Computed values

Task: estimate the DFT (PBEsol) result for NiCoGe4 (space group R-3m, #166).
Answer: a-axis length 3.972 angstrom, cell length c 19.48 angstrom, density 7.636 g cm⁻³, mean nearest-neighbor separation 2.417 angstrom, minimum first-shell distance around Ni 2.444 angstrom and longest Ni–X distance (X = first-shell neighbor) 2.466 angstrom

Task: estimate the DFT (PBEsol) result for ordered CdS0.25Se0.75 (space group Pm, #6).
Answer: V/N 27 Å³ per atom

Q: What does DFT (PBEsol) give for Al2MoO6 (space group P-31m)?
A: The Debye temperature from elastic constants is 917.1 K.

As measured, SiO2 (P6222) has a volume of 13.23 Å³/atom (diffraction).
Q: What does DFT-LDA give for silica (SiO2) (space group P6222, #180)?
A: The V/N is 13 Å³ per atom.